{"formula": "rubidium hexafluoroniobate (RbNbF₆)", "sg": "R-3m, no. 166", "xc": "DFT (PBE)", "theoretical minimum direct band gap [eV]": 5.43}
{"formula": "Sr3P2", "sg": "Pnma", "xc": "hybrid DFT (HSE06)", "theoretical minimum direct band gap [eV]": 1.29}
{"formula": "BaSrCrF₆", "sg": "Pmmm, no. 47", "xc": "hybrid DFT (HSE06)", "theoretical minimum direct band gap [eV]": 4.04, "theoretical density [g/cm³]": 3.43}
{"formula": "KCuVO₄", "sg": "I-4, no. 82", "xc": "DFT (r2SCAN)", "theoretical minimum direct band gap [eV]": 1.16}
{"formula": "SrAl2O4", "sg": "P21", "xc": "PBE0", "theoretical minimum direct band gap [eV]": 6.76, "theoretical density [g/cm³]": 3.55, "energy relative to competing phases [meV atom⁻¹]": -10, "observed": "optical gap 6.5 eV (onset of fundamental absorption in VUV spectra)"}
{"formula": "chalcopyrite-type CuPN₂", "xc": "HSEsol", "theoretical minimum direct band gap [eV]": 3.66, "theoretical density [g/cm³]": 5.42}
{"formula": "CsLaS₂", "sg": "R-3m, no. 166", "xc": "DFT (PBE)", "theoretical minimum direct band gap [eV]": 2.70}
{"formula": "K3FeO4", "sg": "Fmm2", "xc": "r2SCAN+U", "theoretical minimum direct band gap [eV]": 1.08}